Formula & Space group & Theory & Bulk modulus B$_0$ [GPa] & lab value \\
\hline
MgMnTe$_2$ & #156 & r²SCAN+rVV10 & 22 & - \\
WC-type BRu & - & r²SCAN & 325 & bulk modulus 261 GPa (powder) \\
As$_4$Ga$_7$GeNi$_{12}$ & #1 & r²SCAN & 141 & - \\
BiCs$_2$In & #110 & r²SCAN+rVV10 & 12 & - \\
MgCo2Be8Si & I-42d & r²SCAN & 149 & - \\
Fe$_2$Ge$_3$Sc$_3$ & #63 & r²SCAN & 102 & - \\
BeLu$_2$O$_4$ & #122 & r²SCAN & 169 & - \\
Ba$_2$O$_5$V$_2$ & #123 & r²SCAN & 127 & - \\
B$_4$Mn$_4$TaW$_2$ & #139 & GGA-PBEsol & 305 & - \\
Hf$_2$N$_6$WZr & #25 & r²SCAN & 280 & - \\
NbO$_7$V$_2$ & #205 & r²SCAN & 85 & - \\
Se$_4$SnSr$_3$ & #221 & r²SCAN+rVV10 & 49 & - \\
NiPtTaTe$_2$ & #62 & r²SCAN+rVV10 & 52 & - \\
Ni$_9$S$_4$Se$_2$ & #150 & r²SCAN & 130 & - \\
B$_2$Mo$_2$O$_9$ & #5 & r²SCAN & 27 & - \\
O$_6$V$_5$ & #2 & r²SCAN & 176 & - \\
Sc3VCr2CH & Fd-3m & r²SCAN & 97 & - \\
CuBe2P2N5 & C2 & r²SCAN & 216 & - \\
Au$_5$Mn$_2$Pd$_5$ & #12 & r²SCAN & 159 & - \\
Cr$_3$O$_{12}$Si$_4$ & #2 & r²SCAN+U+rVV10 & 66 & - \\
NiGa & P6/mmm & r²SCAN & 147 & - \\
GaIr$_2$Mn$_4$Pt & #44 & r²SCAN & 162 & - \\
GdMoO$_3$ & #62 & r²SCAN+U & 186 & - \\
Co$_2$Ni$_6$Si$_2$V & #71 & GGA-PBEsol & 223 & - \\